Simulation summary

tetragonal AgBa4Cu3Mg4 (I4mm, #107) was studied in HSE12s, where its calculated band gap equals 0.00 eV.
rhombohedral Cl6GeNa2Sn (R3, #146) (-1% [1-100] uniaxial strain) was studied in HSE06, where its calculated band gap equals 4.62 eV.
SrCaCu2Si2 (P4mm) was studied in rev-vdW-DF2, where its calculated band gap equals 0.00 eV.
Co4Nb3V (I4/mmm) was studied in HSE06, where its calculated band gap equals 0.00 eV.
rhombohedral GeO3Sn (R-3, #148) was studied in r2SCAN, where its calculated band gap equals 3.15 eV.
hexagonal GaHfPd (P-6m2, #187) was studied in MS2 (remark: doubtful: the cell isn't fully relaxed), where its calculated band gap equals 0.00 eV.
Within HSE06, orthorhombic C5PbSi4 (Imm2, #44) is found to have a calculated band gap of 1.55 eV.
orthorhombic PtTe2 (Pnnm, #58) was studied in HSE06, where its calculated band gap equals 0.00 eV. Experiment gives PtTe2 (layered 1T, P-3m1) a band gap of 0.5 eV (monolayer, scanning tunneling spectroscopy).
Cr3Si-type Mo3Sn ((110) plane strained biaxially by -1.6%) was studied in HISS, where its calculated band gap equals 0.00 eV.
trigonal Al5Bi3InP3 (P3m1, #156) was studied in HISS, where its calculated band gap equals 0.00 eV.
Within DSH, HAlO2 (R3m) is found to have a calculated band gap of 9.48 eV.
Within r2SCAN, K2ZrBr5I (I4mm) is found to have a calculated band gap of 2.67 eV.